{"formula": "TiSn3S8", "sg": "Pm", "xc": "vdW-DF-cx", "remark": "doubtful", "DOS within ~0.4 eV of E_F [states/eV per atom]": 0.128}
{"formula": "InAlO3", "sg": "R32", "xc": "GGA-PBE", "remark": "doubtful: it includes the strain energy of another functional's geometry", "heat of formation [eV per atom]": -2.17}
{"formula": "AlWMo", "sg": "Imm2", "case": "at 4 GPa", "xc": "GGA-PBE", "DOS within ~0.2 eV of E_F [states/eV per atom]": 0.631, "Fermi velocity averaged over the Fermi surface [10⁵ m/s]": 4.915}
{"formula": "Sr3Nb2SnO9", "sg": "P4/mmm", "xc": "SevenNet-l3i5 (machine-learned potential)", "remark": "without LO-TO splitting", "maximum zone-center phonon frequency (no LO-TO splitting) [cm⁻¹]": 639}
{"formula": "HfSeTe", "sg": "P2/m", "case": "under uniaxial strain of +2.4% in the [100] direction", "xc": "PBE+D3(BJ)", "strain-induced change in total energy [meV/atom]": 1.830, "uniaxial stress (tension positive) [GPa]": 0.908}
{"formula": "rock-salt CsF", "sg": "Fm-3m", "case": "at 3 GPa", "xc": "r²SCAN+rVV10", "electron band mass [m₀]": 0.55}
{"formula": "niobium monocarbide", "sg": "F-43m", "xc": "DFT-LDA", "DOS within ~0.2 eV of E_F [states/eV per atom]": 0.502, "Fermi velocity averaged over the Fermi surface [10⁵ m/s]": 5.328}
{"formula": "InGaPAs", "sg": "P3m1", "xc": "HSE03", "theoretical bandgap [eV]": 0.49}
{"formula": "Ca2SnZrO6", "sg": "Fm-3m", "xc": "GGA-PBEsol", "remark": "doubtful", "average nearest-neighbor distance [Å]": 2.187, "length of lattice vector a [Å]": 8.101, "⟨d_NN⟩ (Sn site, 6-fold coordination) [Å]": 2.014}
{"formula": "NbTi3Al4", "sg": "P4/mmm", "xc": "GGA-PBEsol", "DOS within ~0.2 eV of E_F [states/eV per atom]": 0.710}
{"formula": "ordered SnZr0.5Ti0.5O3", "sg": "Fm-3m", "xc": "DFT-LDA", "volume [Å³/atom]": 12.6}
{"formula": "ordered Na0.75Li0.25S", "sg": "P-3m1", "xc": "HSE06@PBE", "theoretical minimum direct band gap [eV]": 2.415}
{"formula": "SiC", "sg": "P63/mmc", "case": "+1% uniaxial strain along [11-20]", "xc": "CHGNet 0.3.0 (machine-learned potential)", "strain-induced change in total energy [meV/atom]": 1.050, "uniaxial stress (tension positive) [GPa]": 3.833}
{"formula": "σ-Ta2Al", "sg": "P42/mnm", "experimental value": "formation enthalpy -34.2 kJ/mol (298 K, Knudsen effusion mass spectrometry)", "xc": "MACE-MPA-0 (machine-learned potential)", "heat of formation [eV per atom]": -0.25}
{"formula": "In4PAs3", "sg": "Pmm2", "case": "+2.4% biaxial strain in the (001) plane, other dimensions held", "xc": "vdW-DF-cx", "strain-induced change in total energy [meV/atom]": 11.55, "mean in-plane stress σ_∥ (positive = tensile) [GPa]": 2.568}
{"formula": "Zr10AlGaPb6", "sg": "P-31m", "xc": "PET-MAD-S 1.6 (machine-learned potential)", "minimum optical phonon frequency ω_min at the Γ point (imaginary modes negative) [cm⁻¹]": 52.38}
{"formula": "Cs2RbInF6", "sg": "Fm-3m", "xc": "GGA-PBEsol", "compression modulus [GPa]": 33}
{"formula": "Ga2NP", "sg": "R3m", "case": "on the lattice of Al2NP", "xc": "optB88-vdW", "DOS within ~0.2 eV of E_F [states/eV per atom]": 0.074}
{"formula": "K3Ta2NbSe9", "sg": "P4/mmm", "xc": "MACE-MPA-0 (machine-learned potential)", "heat of formation [eV per atom]": -0.79}
{"formula": "Al4TeSeS2", "sg": "Fmm2", "xc": "GGA-PBEsol", "remark": "doubtful: it relaxed to a cell whose proportions differ from the given one's by over 8%", "DOS within ~0.2 eV of E_F [states/eV per atom]": 0.103}
{"formula": "Ca2TiSnO6", "sg": "Amm2", "xc": "BLYP", "heat of formation [eV per atom]": -2.73}
{"formula": "CuGeSSe", "sg": "Pmn21", "xc": "DFT-LDA", "volume [Å³/atom]": 19.9}
{"formula": "ilmenite sodium bismuthate(V)", "sg": "R-3", "case": "[11-20]–[1-100] shear strain: +3.6%", "xc": "GGA-PBEsol", "strain-induced change in total energy [meV/atom]": 2.246, "stress in shear [GPa]": 1.369}
{"formula": "tungsten trisulphide", "sg": "P6/mmm", "xc": "PBE+D3(BJ)", "volume [Å³/atom]": 27.4}
{"formula": "B2 cobalt aluminide", "sg": "Pm-3m", "case": "(001) biaxial strain, ε = +1%", "xc": "DFT-LDA", "DOS within ~0.2 eV of E_F [states/eV per atom]": 0.415, "Fermi velocity averaged over the Fermi surface [10⁵ m/s]": 3.290, "strain-induced change in total energy [meV/atom]": 2.572, "mean in-plane stress σ_∥ (positive = tensile) [GPa]": 3.653}
{"formula": "hexagonal-diamond Ge", "sg": "P63/mmc", "case": "-2.4% biaxial strain in the (10-10) plane, other dimensions held", "experimental value": "unstrained Ge (4-layer polytype, P63/mmc): highest zone-centre phonon 299 cm⁻¹ (powder, Raman)", "xc": "DFT-LDA", "remark": "doubtful: the k-mesh, or the interpolation on it, may be too coarse; without LO-TO splitting", "maximum zone-center phonon frequency (no LO-TO splitting) [cm⁻¹]": 315}
{"formula": "AuNiBi2", "sg": "P-3m1", "xc": "MACE-MPA-0 (machine-learned potential)", "minimum optical phonon frequency ω_min at the Γ point (imaginary modes negative) [cm⁻¹]": 71.28}
{"formula": "IrNiSi2", "sg": "Pmn21", "xc": "SevenNet-0 (machine-learned potential)", "remark": "doubtful: it relaxed to a cell whose proportions differ from the given one's by over 8%", "volume [Å³/atom]": 13.4}
{"formula": "SnGe9", "sg": "Cm", "xc": "PET-OMAD-S (machine-learned potential)", "elastic Debye temperature θ_D [K]": 290.9}
{"formula": "Co2CuAl", "sg": "P3m1", "xc": "PET-OMat-S (machine-learned potential)", "Voigt–Reuss–Hill shear modulus [GPa]": 63.88, "Young's modulus (Voigt–Reuss–Hill average) [GPa]": 167.3, "C11 [GPa]": 233.3, "C12 [GPa]": 123.7, "C13 [GPa]": 78.12, "C33 [GPa]": 289.3}
{"formula": "Co3Ni2Cu3Al8", "sg": "Pmm2", "case": "at 20 GPa", "xc": "DFT-LDA", "DOS within ~0.4 eV of E_F [states/eV per atom]": 0.368, "spin polarisation of the electronic states near the Fermi level [%]": 1.12}
{"formula": "MnFePt2", "sg": "Pmmm", "xc": "optB86b-vdW", "remark": "doubtful: it includes the strain energy of another functional's geometry", "heat of formation [eV per atom]": -0.30}